Task: estimate the HSE06 hybrid DFT result for Ga7Ti8IrO28 [#1].
Answer: cell volume per atom 12.8 Å3/atom

Task: estimate the r2SCAN meta-GGA result for Fe5Si2B [#140].
Answer: cell volume per atom 10.5 Å3/atom

Q: What does r2SCAN meta-GGA give for CuZn2GaTe4 [#17]?
A: The cell volume per atom is 27.9 Å3/atom.

Q: What does r2SCAN meta-GGA give for Ca3BiCuTi3O12 [#1]?
A: The cell volume per atom is 11.3 Å3/atom.

Q: What does r2SCAN meta-GGA give for SrSc34O6N29 [#87]?
A: The cell volume per atom is 11.4 Å3/atom.

Task: estimate the r2SCAN meta-GGA result for ordered Hf0.75Ti0.25N [#166].
Answer: cell volume per atom 11.1 Å3/atom

Experimentally, ZnO (P63mc) has a volume of 11.90 Å³/atom (293 K, diffraction).
Task: estimate the HSE06 hybrid DFT result for zinc monoxide (ZnO) [#87].
Answer: cell volume per atom 14.2 Å3/atom

Measurements on Ca2Fe2O5 (Pnma) find a volume of 12.46 Å³/atom (300 K, diffraction).
Task: estimate the r2SCAN meta-GGA result for Ca2Fe2O5 [Pnma].
Answer: cell volume per atom 12.3 Å3/atom

Q: What does r2SCAN meta-GGA give for MnFeCo4AlSi [P4/mmm]?
A: The cell volume per atom is 11.1 Å3/atom.

Task: estimate the r2SCAN+U result for GdAlTiO5 [#2].
Answer: cell volume per atom 11.7 Å3/atom

Q: What does r2SCAN meta-GGA give for Nb2Rh10PSe [#123] (no spin)?
A: The cell volume per atom is 14.7 Å3/atom.

Q: What does r2SCAN meta-GGA give for Ti2GeO6 [P42/mnm]?
A: The cell volume per atom is 10.1 Å3/atom.